{"formula": "CuMnF6", "sg": "P-1", "xc": "r2SCAN", "average volume per atom [Å³ per atom]": 11}
{"formula": "Pd2HgSb2", "sg": "P63/mmc", "xc": "r²SCAN+rVV10", "average volume per atom [Å³ per atom]": 22}
{"formula": "Ti2Cd3C", "sg": "P63/mmc", "xc": "r2SCAN", "average volume per atom [Å³ per atom]": 17}
{"formula": "CsBaNbSe4", "sg": "P21", "xc": "PBE", "average volume per atom [Å³ per atom]": 38}
{"formula": "Rb2Sr(TeO3)2", "sg": "R-3m", "xc": "r²SCAN+rVV10", "average volume per atom [Å³ per atom]": 20}
{"formula": "K2PtO3", "sg": "C2/m", "case": "spin-restricted", "xc": "r²SCAN+rVV10", "average volume per atom [Å³ per atom]": 14}
{"formula": "Sr2LuNbO6", "sg": "P21/c", "xc": "r2SCAN", "average volume per atom [Å³ per atom]": 14}
{"formula": "Cs3NaAu4", "sg": "Pmmn", "xc": "r2SCAN", "average volume per atom [Å³ per atom]": 40}
{"formula": "BaSrCl4", "sg": "P-6", "xc": "r²SCAN+rVV10", "average volume per atom [Å³ per atom]": 27}
{"formula": "BaZnGe", "sg": "P4/nmm", "xc": "r2SCAN", "average volume per atom [Å³ per atom]": 26, "lab value": "BaZnGe (P63/mmc): volume 27.68 Å³/atom (diffraction)"}
{"formula": "LiMn3Fe2S6", "sg": "C2", "xc": "r2SCAN", "average volume per atom [Å³ per atom]": 20}
{"formula": "RbUF4", "sg": "P-6", "xc": "r2SCAN", "average volume per atom [Å³ per atom]": 16}